r2SCAN+rVV10 predicts that MnTa$_2$S$_6$ (space group P$\bar{1}$, no. 2) has a largest spin moment within a sphere of 4.14 μB.
DFT (r2SCAN) gives Ti$_2$NbCu$_2$Zn$_5$ (space group P4/mbm, no. 127) a plasma frequency of 2.16 eV, a rms Fermi velocity of 2.39 ×10⁵ m/s, a resistivity times mean free path of 26.6 ×10⁻¹⁶ Ω m², a lowest plasma frequency of 2.05 eV, a highest plasma frequency of 2.21 eV and a resistivity times mean free path along best axis of 26.0 ×10⁻¹⁶ Ω m².
In experiments on CuSn(NH3)2(OH)6 (P-1), the volume is 7.88 Å³/atom (diffraction). r2SCAN+rVV10 gives CuSn(NH$_3$)$_2$(OH)$_6$ (space group P$\bar{1}$, no. 2) a volume of 7.5 Å³ per atom.
DFT (r2SCAN) predicts that VRh$_2$Pt (space group P4/mmm, no. 123) has a mean Bader charge (V) of 1.34 e, a mean Bader charge (Rh) of -0.29 e and a mean Bader charge (Pt) of -0.75 e.
DFT (r2SCAN) gives Ti$_3$Cu$_5$ (space group Fmmm, no. 69) a net moment of 0.27 μB per atom.
DFT (r2SCAN) predicts that Mg$_4$Pt$_2$AgAu (space group R$\bar{3}$m, no. 166) has a unscreened plasma energy of free electrons of 7.26 eV, a least unscreened plasma energy over polarisations of 7.17 eV, a lowest plasmon of 14.33 eV, a plasmonic quality −ε1/ε2 at 633 nm of 1.0, a sunlight absorbed by an opaque piece of 20 % and a daylight through a 10 nm film of 27 %.
r2SCAN+rVV10 predicts that LaZnInSe$_3$ (space group P2$_1$/m, no. 11) has an energy above hull of 95 meV/atom, a cohesive energy of 4.05 eV/atom and a density of 5.69 g/cm³.
DFT (r2SCAN) gives YbRh$_2$ (space group Fd$\bar{3}$m, no. 227) a calculated band gap with spin-orbit coupling of 0.00 eV.
DFT (r2SCAN) predicts that LaRh5P2 (space group Immm) has an interband ε2 (3 eV) of 15 and an interband ε2 (5 eV) of 7.7.
DFT (r2SCAN) predicts that Fe$_2$CuAl$_2$ (space group R$\bar{3}$m, no. 166) has a field gradient Vzz (Fe) of 1.65 ×10²¹ V/m², a field gradient's asymmetry (Fe) of 0.00, a field gradient Vzz (Cu) of -4.42 ×10²¹ V/m², a field gradient's asymmetry (Cu) of 0.00, a quadrupole coupling size (Cu) of 23.5 MHz and a highest NQR line (Cu) of 11.8 MHz.
DFT (r2SCAN) predicts that Sc$_4$NiIr$_3$ (space group I4/mmm, no. 139) has a mean Bader charge (Sc) of 1.60 e, a mean Bader charge (Ni) of -0.91 e and a mean Bader charge (Ir) of -1.83 e.
DFT (r2SCAN) gives La$_2$Pd$_2$SbAs (space group P$\bar{6}$m2, no. 187) an elastic constant (C11) of 160 GPa, an elastic constant (C12) of 94.7 GPa, an elastic constant (C13) of 54.7 GPa, an elastic constant (C33) of 110 GPa and an elastic constant (C44) of 34.1 GPa.
DFT (r2SCAN) predicts that Zr$_5$CoPb$_3$ (space group P6$_3$/mcm, no. 193) has a site moments (Co) of 1.41 μB.
r2SCAN+rVV10 predicts that C$_5$H$_3$CdN$_5$O$_2$ (space group P2$_1$/c, no. 14) has a field gradient Vzz (Cd) of 6.03 ×10²¹ V/m² and a field gradient's asymmetry (Cd) of 0.51.
DFT (r2SCAN) predicts that Pd$_5$Pt$_2$In$_2$ (space group C2/m, no. 12) has a calculated band gap of 0.00 eV.
r2SCAN+rVV10 predicts that RbLiNbCl6 (space group P-31c) has a field gradient's asymmetry (Nb) of 0.00, a quadrupole coupling size (Nb) of 127 MHz, a highest NQR line (Nb) of 21.2 MHz, a field gradient Vzz (Cl) of 8.06 ×10²¹ V/m², a field gradient's asymmetry (Cl) of 0.39 and a quadrupole coupling size (Cl) of 15.9 MHz.